First-principles data

monoclinic NaPb₂SbTe₄ (P2/m, monoclinic) by HSE06 -> calculated VBM–CBM gap 0.28 eV
tetragonal BeCa₂N₂ (I4/mmm, tetragonal) by HSE06 -> calculated VBM–CBM gap 2.02 eV
rhombohedral NSe₂Zr₂ (R3̄m, rhombohedral) by r2SCAN -> calculated VBM–CBM gap 0.00 eV
CsClO3 (R3m) by HSE06 -> calculated VBM–CBM gap 6.98 eV
orthorhombic K₂O₂Zn (Ibam, orthorhombic) by HSE06 -> calculated VBM–CBM gap 3.62 eV
RbNa2B3O6 (Cc) by HSE06 -> calculated VBM–CBM gap 5.73 eV
monoclinic CN₂Pb₃S₂ (C2/m, monoclinic) by DD-r2SCANH with spin-orbit coupling -> calculated VBM–CBM gap 2.09 eV
Tl2Te3 (Immm) by r2SCAN -> calculated VBM–CBM gap 0.07 eV [expt.: Tl2Te3 (C2/c): band gap 0.7 eV (single crystal, conductivity and Hall effect)]
β-CK₂O₃ (C2/c, monoclinic) by HSE06 -> calculated VBM–CBM gap 5.52 eV
tetragonal Bi₂IO₄Y (P4/mmm, tetragonal) by HSE06 -> calculated VBM–CBM gap 2.25 eV
orthorhombic CuKS₃Ti (Pnma, orthorhombic) by HSE06 -> calculated VBM–CBM gap 0.98 eV
cubic F₆K₃Y (Fm3̄m, cubic) by r2SCAN -> calculated VBM–CBM gap 6.75 eV
rhombohedral In₂S₃ (R3̄c, rhombohedral) by r2SCAN+rVV10 -> calculated VBM–CBM gap 1.08 eV [expt.: In2S3 (β, I41/amd): band gap 2.0 eV (direct)]
monoclinic O₄Y₂ (C2/m, monoclinic) by HSE06 -> calculated VBM–CBM gap 5.66 eV
NaSrCoH4 (I-4m2) by r2SCAN -> calculated VBM–CBM gap 0.00 eV
Li2BiSb (P4/mmm) by r2SCAN -> calculated VBM–CBM gap 0.00 eV